Tl6TeO6 in R-3, +1.5% uniaxial strain along [1-100]
functional: HSE06@PBE
computed band-gap energy: 2.32 eV

Pd3Ir in C2/c
functional: PET-OMat-S (machine-learned potential)
Hill-averaged shear modulus G_H: 70.75 GPa
VRH-averaged elastic modulus E: 189.3 GPa
ν_H: 0.338
longitudinal wave speed c_L in a polycrystal: 4.520 km/s
transverse elastic wave velocity in the polycrystal: 2.236 km/s
Θ_D (elastic): 302.9 K

cobalt monoboride in Pnma, -0.8% isotropic strain within the (001) plane
functional: DFT-LDA
volume per atom: 7.3 Å³ per atom
experiment: unstrained CoB (Pnma): volume 7.86 Å³/atom (diffraction)

TaHf7Si8 in Pmmm
functional: GGA-PBE
computed band-gap energy: 0.00 eV

SbGaNAs in P3m1
functional: PET-OMat-S (machine-learned potential)
remark: without LO-TO splitting
highest-frequency Γ mode without LO–TO splitting: 501 cm-1

ScAl2N3 in P3m1, +1% isotropic strain within the (0001) plane
functional: GGA-PBE
volume per atom: 12.2 Å³ per atom

ZrSi2O6 in C222
functional: PET-OMat-S (machine-learned potential)
volume per atom: 17.4 Å³ per atom

ordered In0.5Ga0.5As0.5P0.5 in R3m
functional: GGA-PBEsol
elastic constant C44: 31.55 GPa
ν_H: 0.274
calculated Vickers hardness (empirical relation): 5.262 GPa
longitudinal wave speed c_L in a polycrystal: 4.724 km/s
transverse elastic wave velocity in the polycrystal: 2.636 km/s
Θ_D (elastic): 302.7 K

TiTaC2 in R3m, +1% isotropic strain within the (0001) plane
functional: revPBE
DOS within ~0.2 eV of E_F: 0.355 states/eV per atom
Fermi velocity averaged over the Fermi surface: 4.803 10⁵ m/s

NbSSe, sheet, +4.5% uniaxial strain in its plane, at right angles to a shortest lattice vector, other dimensions held
functional: GGA-PBEsol
DOS within ~0.2 eV of E_F: 0.934 states/eV per atom
strain energy per atom: 19.11 meV/atom
uniaxial stress (tension positive): 4.191 N/m

nickel oxide, two-dimensional (2D) nanosheet, uniaxial strain of +2.4% in the sheet plane, transverse to the shortest primitive vector, no Poisson relaxation
functional: GGA-PBEsol
DOS within ~0.2 eV of E_F: 0.702 states/eV per atom
spin polarisation in the vicinity of the Fermi level: -42.83 %
maximum local spin moment: 0.883 Bohr magnetons
strain energy per atom: 8.473 meV/atom
uniaxial stress (tension positive): 3.178 N/m

sigma-phase Ta2Al, external pressure of 5 GPa
functional: r²SCAN
volume per atom: 16.6 Å³ per atom

ordered W0.5Mo0.5SSe in Cm
functional: PET-MAD-S 1.6+D3(BJ) (machine-learned potential)
volume per atom: 19.2 Å³ per atom

Y2Sc3N5 in Immm
functional: WC
computed band-gap energy: 0.00 eV

TaWMoP3 in P3m1, uniaxially strained by +3% along [0001]
functional: PET-MAD-S 1.6 (machine-learned potential)
strain energy per atom: 13.95 meV/atom
axial stress under uniaxial loading (tensile positive): 10.32 GPa

LiBO2 in I-42d, -1.5% uniaxial strain along [001]
functional: GGA-PBEsol
mean lateral strain ε_lat: 0.530 %